First-principles data

Q: What does rigid-ion Morse (force field) give for Sc2BaSi2O8 [P-3c1, no. 165] (remark: doubtful: it relaxed to a cell whose proportions differ from the given one's by over 8%)?
A: The shear modulus (Hill average) is 23.74 GPa, the Young's modulus (Hill average) is 63.08 GPa, the elastic constant C11 is 109.0 GPa, the elastic constant C12 is 56.81 GPa, the elastic constant C13 is 38.71 GPa and the elastic constant C33 is 78.58 GPa.

When unstrained PbF2 (Fm-3m) is measured, the highest zone-centre phonon is 257 cm⁻¹ (300 K, Raman scattering).
Q: What does PBEsol give for PbF2 [Fm-3m, no. 225] (-3% biaxial strain parallel to (111)) (remark: without LO-TO splitting)?
A: The highest zone-center phonon frequency is 264 cm⁻¹.

Measurements on C (cubic, Fd-3m) find a bulk modulus of 442 GPa (298 K).
Q: What does GFN1-xTB (tight binding) give for 3R graphite (C) (initial structure: C2/m)?
A: The bulk modulus is 180 GPa.

Q: What does MACE-MPA-0 (machine-learned potential) give for CsLaSn2O6 [I-42m] (remark: without LO-TO splitting)?
A: The highest zone-center phonon frequency is 636 cm⁻¹.

In experiments on unstrained YN (Fm-3m), the band gap is 1.5 eV.
Task: estimate the PBE0 result for rock salt YN [Fm-3m, no. 225] (-1.6% biaxial strain parallel to (001)).
Answer: calculated band gap 1.7 eV

When Se (P3121) is measured, the bulk modulus is 7.9 GPa (298 K, isothermal, crystalline).
Task: estimate the LDA result for Se [P3_121, no. 152].
Answer: bulk modulus 39 GPa

Task: estimate the LDA result for Cd2HfSnO6 [C2/m].
Answer: volume 12 Å³ per atom

Task: estimate the PBEsol result for WHfN2 [P-6m2, no. 187] (P = 4 GPa).
Answer: density of states within about 0.2 eV of the Fermi level 0.360 states/eV per atom and mean Fermi velocity 2.879 10⁵ m/s

Q: What does LDA give for NbBiLi2O6 [R3, no. 146]?
A: The mean electron effective mass is 0.79 electron masses.

Q: What does r2SCAN give for PbGe3S4 [Cm, no. 8]?
A: The mean electron effective mass is 0.22 electron masses.

Task: estimate the HSE06 result for a 2D form of TiPbBr6 (+3.2% uniaxial strain along the shortest lattice vector).
Answer: electron affinity 4.8 eV

Q: What does PBEsol give for half-Heusler NiHfSi?
A: The calculated smallest direct gap is 1.115 eV.

In experiments on unstrained MnSi (P213), the band gap is 0 eV (a metal, no gap).
Q: What does PBE give for B20 MnSi (-1.5% biaxial strain parallel to (001))?
A: The calculated band gap is 0.0 eV.

When BN (F-43m) is measured, the volume is 5.91 Å³/atom (diffraction).
Task: estimate the PET-MAD-S 1.6 (machine-learned potential) result for wurtzite BN.
Answer: volume 6 Å³ per atom

Task: estimate the PBE result for rock salt TiN [Fm-3m, no. 225] (remark: without LO-TO splitting).
Answer: highest zone-center phonon frequency 505 cm⁻¹

Task: estimate the PBEsol result for Mn3Mg2LiO8 [R3m, no. 160] (remark: doubtful: the average over energy may be far from the value at the Fermi level itself, and can even change the other way).
Answer: spin polarisation near the Fermi level -85.76 %

Q: What does r2SCAN give for Ga2ScYO6 [P-3m1, no. 164] (+1.5% biaxial strain parallel to (10-10))?
A: The calculated smallest direct gap is 3.429 eV.

Task: estimate the MACE-MPA-0 (machine-learned potential) result for RuCu3 [P-6m2].
Answer: elastic constant C44 52.55 GPa, Poisson's ratio (Hill average) 0.337, longitudinal speed of sound in a polycrystal 4.959 km/s, transverse speed of sound in a polycrystal 2.460 km/s and elastic Debye temperature 353.1 K

Q: What does PBEsol give for ordered Sc0.5Ga0.5N [R-3m, no. 166] (remark: without LO-TO splitting)?
A: The highest zone-center phonon frequency is 638 cm⁻¹.

Task: estimate the PBEsol result for GaScSi2O7 [C2, no. 5].
Answer: volume 11 Å³ per atom

Q: What does r2SCAN give for Li2HfWO6 [R3]?
A: The calculated smallest direct gap is 3.397 eV.

Q: What does PBEsol give for Ga2InLuO6 [P-3m1, no. 164] (-3% biaxial strain parallel to (0001))?
A: The strain normal to the (0001) plane is 3.151 %.

Q: What does PBE give for NdCd [Pm-3m] (+1% biaxial strain in the (110) plane)?
A: The net magnetic moment is 2.0 μB per atom.

Task: estimate the PBE result for ZnMnTe2 [P-4m2, no. 115] (remark: not the ground state; doubtful: it includes the strain energy of another functional's geometry).
Answer: energy relative to the P-3m1 structure -169.7 meV/atom